First-principles data

## BeSi3As2(001) (I-4m2, no. 119)
DFT (r2SCAN) results
E_vac − E_VBM: 4.92 eV

## NaCl-type magnesium telluride
r2SCANh results
volume: 26.3 A^3/atom
measured: MgTe (P63mc): volume 32.42 Å³/atom (diffraction)

## In4MnCdO8 (F-43m, no. 216)
r2SCAN+U results
formation energy: -1.86 eV per atom

## Be2GeO4 (R-3, no. 148)
a learned potential, quasi-harmonic to first order, on a structure that the potential relaxed and DFT didn't results
MLIP-predicted CLTE at room temperature, averaged over the three axes: 2.7 10⁻⁶/K
MLIP-predicted mean CLTE, 300 K to 1000 K: 5.2 10⁻⁶/K
Grüneisen γ (300 K, ML potential): 0.55
(∂P/∂T)_V at room temperature from a machine-learned interatomic potential: 1.42 MPa/K
αa(300 K) from a machine-learned interatomic potential: 2.5 10⁻⁶/K
αb (300 K, MLIP): 2.5 10⁻⁶/K